Ba25Sr24Zn26 (P2/m), no spin / r²SCAN / volume 42.9 Å³/atom
Sr<sub>3</sub>Cd<sub>2</sub>As<sub>4</sub> (C2/m, No. 12) / r²SCAN / density 5.41 g/cm³ / energy above competing phases 15 meV/atom / cohesive energy 3.11 eV/atom / states at Fermi level 0.09 per eV per atom
Zr2ZnB2 (P6_3/mmc) / r²SCAN / energy of formation -0.69 eV/atom
Tl<sub>2</sub>MnCl<sub>5</sub> (P4/mmm, No. 123) / r2SCAN+U / density 4.54 g/cm³ / energy above competing phases 56 meV/atom
Mn<sub>3</sub>Ga<sub>4</sub>Si<sub>3</sub>N<sub>10</sub> (P1, No. 1) / r²SCAN / energy of formation -0.81 eV/atom
TlAlF<sub>4</sub> (Cmcm, No. 63) / HSE / computed least direct gap 5.23 eV
BaCu<sub>2</sub>SnS<sub>4</sub> (P3<sub>1</sub>21, No. 152) / r²SCAN / density 4.58 g/cm³ / energy above competing phases -14 meV/atom / cohesive energy 4.08 eV/atom; vs lab value: BaCu2SnS4 (trigonal, P31): density = 4.532 g/cm³ (directly measured density)
Tl<sub>8</sub>V<sub>2</sub>O<sub>9</sub> (R-3m, No. 166) / r²SCAN / density 7.30 g/cm³ / energy above competing phases 106 meV/atom / cohesive energy 4.13 eV/atom
Rb<sub>2</sub>LiMoCl<sub>6</sub> (P-3m1, No. 164) / r2SCAN+U+rVV10 / computed band gap 3.85 eV
Cs3SrTlSn3 (Cmc21) / r²SCAN / volume 47.0 Å³/atom
KCu<sub>3</sub>RuSe<sub>4</sub> (P2, No. 3) / r²SCAN / volume 24.4 Å³/atom
LiFe<sub>2</sub>VS<sub>4</sub> (Fmm2, No. 42) / r2SCAN+rVV10 / net moment 0.00 μB/atom
ReCoNi<sub>4</sub> (P-6, No. 174) / r²SCAN / bulk modulus 249 GPa
PdAu3Sb2 (R-3m) / r²SCAN / energy of formation 0.06 eV/atom
Mn<sub>2</sub>NiGe<sub>2</sub> (Pmma, No. 51) / r²SCAN / net moment 1.34 μB/atom
BaTe (F-43m) / r²SCAN / energy of formation -1.79 eV/atom; vs lab value: BaTe (Fm-3m): formation enthalpy = -269.6 kJ/mol
MnFeN<sub>2</sub> (F-43m, No. 216) / r²SCAN / largest atomic moment 3.03 μB / magnetisation 0.00 T / size of the spin polarisation at Fermi level 0.0 %
LiOsF<sub>6</sub> (R-3, No. 148) / r²SCAN / net moment 0.00 μB/atom
Sc2Ni2Sn (P4/mbm) / GGA-PBE / shear modulus 40 GPa / Young's modulus 106 GPa
Mg4Ni3O5(OH)2F2 (P3m1) / r2SCAN+U / density 4.06 g/cm³ / energy above competing phases 45 meV/atom / states at Fermi level 0.07 per eV per atom
CeRhTl<sub>5</sub> (P4/mmm, No. 123) / r²SCAN / shear modulus 28.7 GPa / Young's modulus 75 GPa
Y<sub>2</sub>Mn<sub>7</sub>O<sub>10</sub> (Pm, No. 6) / r2SCAN+U / density 4.61 g/cm³ / energy above competing phases 87 meV/atom
anti-Th3P4-type Sm<sub>4</sub>Bi<sub>3</sub> / the Hubbard-I limit (on PBEsol, with multiplets scaled to measurement) / height of the empty 4f level above the Fermi level 0.10 eV / valence of the lanthanide in the Hubbard-I limit 3
LiTlO<sub>2</sub> (I4<sub>1</sub>/amd, No. 141) / r²SCAN / energy of formation -1.22 eV/atom